First-principles data

formula, symmetry, observed, functional, maximum phonon frequency ω_max at the Gamma point (no NAC) [cm-1]
tetragonal PdO, P42/mmc, "highest zone-centre phonon = 651 cm⁻¹ (single crystal, polarized Raman scattering)", r2SCAN meta-GGA, 606
ThCr2Si2-type BaCo2As2, I4/mmm, -, r2SCAN meta-GGA, 267
Ba4Ir2O9, P-3m1, -, r2SCAN meta-GGA, 756